How well do first-principles methods describe Rh2LiSi2 (P4/mbm)?

### Lattice constant c
| source | value | notes |
|---|---|---|
| r²SCAN | 2.738 Å | calculated |
| expt. | 2.746 Å | X-ray diffraction |

### Lattice constant a
| source | value | notes |
|---|---|---|
| r²SCAN | 6.989 Å | calculated |
| expt. | 6.981 Å | X-ray diffraction |